compound	symmetry	case	functional	remark	result	lab value
TiAl	P-6m2	+0.8% biaxial strain in the (11-20) plane	EAM (force field)	without LO-TO splitting	highest zone-center phonon 269 cm⁻¹	-
Cs2SrMn2F8	R-3m	-	PBE+U	-	largest spin moment on one atom 4.620 μB	-
cubic BaSnO3	-	-	LDA	-	electron effective mass 0.15 electron masses	BaSnO3 (cubic perovskite, Pm-3m): electron mass = 0.36 m_e (film, 7.6e+20 carriers per cm³, degenerate n-type)
YScO3	P3m1	-	WC	-	theoretical smallest direct gap 4.056 eV	-
TaW2MoS8	P-6m2	-	LDA	-	density of states within about 0.4 eV of the Fermi level 0.168 states/eV per atom	-
InBAsSb	P3m1	-	r2SCAN	-	theoretical band gap 0.22 eV	-
TiMo2SnTe8	C2/m	-	SevenNet-0 (machine-learned potential)	-	bulk modulus 18 GPa	-
PtCuAl2	P4/mmm	-	PBEsol	-	bulk modulus 167 GPa	-
CuO	P4_2/mmc	+3% equibiaxial strain in (001)	MACE-MPA-0 (machine-learned potential)	-	volume 11.6 Å³ per atom	unstrained CuO (C2/c): volume = 9.85 Å³/atom (diffraction)
K2PO3F	Pnma	-	r2SCAN	-	lattice constant a 7.549 Å; lattice constant b 5.931 Å; lattice constant c 10.06 Å; density 2.598 g/cm³; mean distance to the nearest neighbour 1.855 Å; shortest distance from P to its first shell of neighbours 1.504 Å	a = 7.543, b = 5.953, c = 10.16 Å (diffraction, on the paper's own axes)
Be2C	Fm-3m	+3% uniaxial strain along [110]	PBEsol	-	static dielectric constant 15.4	-
Cu2CdSnO4	P-3m1	+1.6% equibiaxial strain in (11-20)	LAK	-	theoretical band gap 0.00 eV	-
CdCl2-type NiCl2	R-3m	at 3 GPa	rev-vdW-DF2	-	largest spin moment on one atom 1.410 μB	NiCl2 (R-3m) at ambient pressure: ordered moment = 2.11 μB (for Ni)
CdZn4Se5	I-4m2	-2% equibiaxial strain in (100)	PBE+D3	-	volume 23.5 Å³ per atom	-
SnGe2SiO8	C2	-	SevenNet-0 (machine-learned potential)	without LO-TO splitting	highest zone-center phonon 1003 cm⁻¹	-
TaRu2Co	P4/mmm	-	PBEsol	-	formation energy -0.20 eV per atom	-
WPBr	-	sheet	PBEsol	without LO-TO splitting	highest zone-center phonon 354 cm⁻¹	-
RuIrNiSi6	Imm2	-	MACE-MPA-0 (machine-learned potential)	-	bulk modulus 168 GPa	-
RhNi5Al6	P4/mmm	-	LDA	-	density of states within about 0.4 eV of the Fermi level 0.389 states/eV per atom	-
YScN2	P2/m	-	PET-OMat-S (machine-learned potential)	-	energy relative to the C2/m order 24.82 meV/atom	-
KLaHfTiO6	F-43m	-	r2SCAN	-	formation energy -3.45 eV per atom	-
Pt3Li	Pm-3m	-	PBEsol	-	bulk modulus 213 GPa	-
Cd3PSb	Cmme	-	PET-OMat-S (machine-learned potential)	-	volume 27.7 Å³ per atom	-
AuCo4Al5	Cm	-	SCAN	-	magnetic moment 0.38 μB per atom	-
Hf2CSi	R-3m	at 8 GPa	PBE	-	volume 14.9 Å³ per atom	-
Mo3Ni	Pm-3m	on the lattice of Fe3Ni	MACE-MPA-0 (machine-learned potential)	-	shear modulus (Hill average) 144.9 GPa; Young's modulus (Hill average) 402.4 GPa; elastic constant C11 693.0 GPa; elastic constant C12 556.8 GPa; elastic constant C44 238.9 GPa; Poisson's ratio (Hill average) 0.389	-
Be3GaPBi2	P-6m2	-	PBEsol	-	density of states within about 0.2 eV of the Fermi level 0.262 states/eV per atom	-
MgO	P6_3mc	-	PBE	-	volume 12.2 Å³ per atom	MgO (Fm-3m): volume = 9.34 Å³/atom (diffraction)
FeCoMnNi	Pmmm	-2% uniaxial strain along [100]	revTPSS	-	theoretical band gap 0.00 eV	-
Sb3AsSe3	R3m	-	r2SCAN	-	volume 33.7 Å³ per atom	-
beta-Sn3N4	P63/m	-	PBEsol	doubtful: the gap is so narrow that the bands may be crossed or inverted	theoretical band gap 0.10 eV	Sn3N4 (Fd-3m): band gap = 1.6 eV (powder, soft X-ray absorption and emission spectroscopy)
PbZnSe2	R-3m	-	PBE	-	density of states within about 0.2 eV of the Fermi level 0.037 states/eV per atom	-